DFT results

Task: estimate the HSE06 result for Lu6TeO12 (space group R-3).
Answer: formation energy -3.2 eV per atom

Q: What does DD-RSH-CAM give for Zn6S2TeSe3 (space group P1, no. 1) (+1.5% uniaxial deformation along [001], cell otherwise fixed)?
A: The theoretical band gap is 2.9 eV.

Q: What does MACE-MPA-0 (machine-learned potential) give for CaIr2O6 (space group P-31m, no. 162)?
A: The bulk modulus is 90 GPa.

Task: estimate the HSE06 result for ordered Cs0.5K0.5NaTe (space group P4mm, no. 99) (-1.2% (110) biaxial strain).
Answer: theoretical band gap 2.7 eV

Task: estimate the r²SCAN result for B19 TiAu (space group Pmma, no. 51) (+1% (001) biaxial strain).
Answer: lattice constant a 4.653 Å, lattice constant b 2.991 Å, lattice constant c 4.897 Å, density 11.93 g/cm³, mean distance to the nearest neighbour 2.849 Å and shortest distance from Au to its first shell of neighbours 2.849 Å
Measurements on TiAu (Pmma) find a = 4.6, b = 2.93, c = 4.85 Å (powder, X-ray diffraction, on the paper's own axes).

Task: estimate the r²SCAN result for Ru2GeAl (space group P4/mmm, no. 123).
Answer: resistivity times mean free path, ρλ (in the basal plane) 8.960 10⁻¹⁶ Ω m² and resistivity times mean free path, ρλ (along c) 9.781 10⁻¹⁶ Ω m²

Q: What does GLLB-SC give for MgZnSe2 (space group R3m) (+1.5% biaxial strain in the (0001) plane)?
A: The theoretical band gap is 2.7 eV.

Q: What does optB88-vdW give for ThSi2-type yttrium disilicide (space group I4_1/amd, no. 141) (+3% (110) biaxial strain)?
A: The lowest optical phonon at the zone centre (negative if imaginary) is 78.77 cm⁻¹.

Task: estimate the vdW-DF3-opt1 result for ordered GeAs0.25P0.75 (space group I4mm, no. 107) (at p = 9 GPa).
Answer: volume 17 Å³ per atom

Task: estimate the r²SCAN result for CrB3 (space group R-3m).
Answer: density 4.450 g/cm³, mean distance to the nearest neighbour 1.825 Å, lattice constant a 5.120 Å, lattice constant c 8.325 Å and mean distance from the Cr site to its 12 nearest neighbours 2.200 Å

Task: estimate the HSE12s result for MgPd2Ag (space group P4/mmm, no. 123).
Answer: density of states within about 0.2 eV of the Fermi level 0.189 states/eV per atom and mean Fermi velocity 10.10 10⁵ m/s

Task: estimate the GW (G0W0@HSE06) result for barium aluminum tantalate (Ba2AlTaO6) (space group Fm-3m, no. 225).
Answer: theoretical smallest direct gap 5.801 eV

Q: What does PBEsol give for Pt6AuBi (space group Fm-3m)?
A: The Poisson's ratio (Hill average) is 0.412, the longitudinal speed of sound in a polycrystal is 3.738 km/s, the transverse speed of sound in a polycrystal is 1.446 km/s and the elastic Debye temperature is 192.4 K.

Task: estimate the HSE06 result for AlHf4N4 (space group I4/m, no. 87) (at p = 16 GPa).
Answer: theoretical band gap 0.0 eV

Q: What does r²SCAN+D3(BJ) give for NaO2Cl (space group C2/c) (-0.5% uniaxial strain along [001]) (remark: without LO-TO splitting)?
A: The highest zone-center phonon is 845 cm⁻¹.

Q: What does PBEsol give for AgCdPO4 (space group I-4, no. 82) (lattice parameters set to NaCdPO4 values)?
A: The static dielectric constant is 8.

Task: estimate the PET-MAD-S 1.6 (machine-learned potential) result for ordered Mo0.75W0.25O3 (space group Cm, no. 8) (+2.4% (001) biaxial strain).
Answer: energy relative to the unstrained cell 5.816 meV/atom and mean in-plane stress, positive in tension 2.167 GPa

Q: What does r²SCAN+SOC give for YLaRu2Sn2 (space group P4mm, no. 99)?
A: The density of states within about 0.2 eV of the Fermi level is 0.655 states/eV per atom.

Task: estimate the HSE06 result for ZnSiN2 (space group I-42d) (+3% biaxial strain in the (110) plane).
Answer: theoretical band gap 4.3 eV

Q: What does PET-OMAD-S (machine-learned potential) give for Ba2SrMg2Sb4 (space group C2/m, no. 12) (lattice parameters set to Ba2SrMg2As4 values) (remark: without LO-TO splitting)?
A: The highest zone-center phonon is 295 cm⁻¹.

Task: estimate the LDA result for La3PAs2 (space group Immm, no. 71).
Answer: density of states within about 0.2 eV of the Fermi level 0.102 states/eV per atom

Q: What does r²SCAN give for ordered In0.5Al0.5P0.5Sb0.5 (space group Pmm2, no. 25) (at p = 2 GPa)?
A: The volume is 26 Å³ per atom.

Task: estimate the SevenNet-l3i5 (machine-learned potential) result for Ca3AlN (space group Pm-3m, no. 221).
Answer: longitudinal speed of sound in a polycrystal 6.672 km/s, transverse speed of sound in a polycrystal 3.860 km/s and elastic Debye temperature 444.6 K

Task: estimate the r²SCAN result for Al6As5Sb (space group C222, no. 21) (at p = 3 GPa).
Answer: lattice constant a 5.691 Å, lattice constant b 17.04 Å, lattice constant c 5.690 Å, density 3.962 g/cm³, mean distance to the nearest neighbour 2.447 Å and shortest distance from As to its first shell of neighbours 2.432 Å